formula & symmetry & case & theory & calculated energy band gap [eV] & experiment \\
\hline
ordered W₀.₆Mo₀.₄ & Fmmm, orthorhombic & ε_biax = -1% in the (001) plane & GGA-PBE & 0.00 & - \\
AlCuAsCl & R3m, rhombohedral & ε_biax = -2.4% in the (0001) plane & vdW-DF-cx & 1.23 & - \\
Ti₂HfSr₃O₉ & P4/mmm, tetragonal & ε_biax = +0.5% in the (100) plane & GGA-PBEsol & 1.75 & - \\
Fe₂BiSbO₆ & Cm, monoclinic & - & GGA-PBE & 0.00 & - \\
Zn₂Cd₄S₃Se₃ & P3m1, trigonal & +1.5% biaxial strain in (0001), no Poisson relaxation & GGA-PBE & 0.59 & - \\
TiGe₂O₆ & C222, orthorhombic & at p = 7.5 GPa & GGA-PBEsol & 4.27 & - \\
Fe₂O₃ & R-3c, rhombohedral & ε_biax = -3% in the (0001) plane & r²SCAN & 0.00 & Fe2O3 (hematite, R-3c): band gap 2.1 eV (n-type) \\
Cr₄InAgSe₈ & F-43m, cubic & ε_biax = -2.25% in the (111) plane & r²SCAN & 0.00 & - \\
Mg3CdO4 & Pm-3m & - & GLLB-SC & 2.97 & - \\
HfZrSi2O8 & I-4m2 & +3% uniaxial strain along [001] & HSE06@PBE & 6.74 & - \\
Ge5Sn & P3m1 & - & MS2 & 0.00 & - \\
TiSnC₂ & R-3m, rhombohedral & at p = 1.5 GPa & r²SCAN & 0.00 & - \\
Pd₅PtFeMn & Pmmm, orthorhombic & lattice fixed to that of MnFePtNi₅ & GGA-PBE & 0.00 & - \\
PbSb₂O₆ & R3, rhombohedral & - & HSE & 2.00 & PbSb2O6 (P-31m): optical gap 3.54 eV (taking the edge as indirect, at an unstated temperature, by diffuse reflectance, on a powder) \\
Ruddlesden-Popper Sr2TiO4 & I4/mmm & at 8 GPa & revPBE & 2.14 & Sr2TiO4 (I4/mmm) at ambient pressure: band gap 3.5 eV (powder, UV-Vis against BaSO4) \\
Bi₂Na₃ & C2/c, monoclinic & -2.4% uniaxial deformation along [100] & GGA-PBEsol & 0.00 & - \\
Th2Zn17-type Co₁₇Th₂ & - & - & GGA-PBEsol & 0.00 & - \\
KLaMoO4 & I4mm & - & GGA-PBEsol & 0.00 & - \\
Ti₂CaSrO₆ & I-42m, tetragonal & applied [100]–[001] shear of +4.5% & vdW-DF2 & 2.35 & - \\
2H-GaS & - & - & revPBE & 1.64 & band gap 2.55 eV (derivative of transmittance and reflectance spectra) \\
ordered Cd₀.₅Zn₀.₅Se & Cm, monoclinic & ε_biax = -2.4% in the (001) plane & HSE06@PBE & 1.77 & unstrained Cd0.5Zn0.5Se (alloy, F-43m): band gap 2.1 eV (experimental value quoted from Adachi's 2009 compilation) \\
ZnSn3O4 & P4mm & - & HSE06@PBE & 1.88 & - \\
CuAgN & P-6m2, hexagonal & - & GGA-PBEsol & 0.00 & - \\
ReSr₃H₇ & P6₃/mmc, hexagonal & - & HSE06@PBE & 1.74 & - \\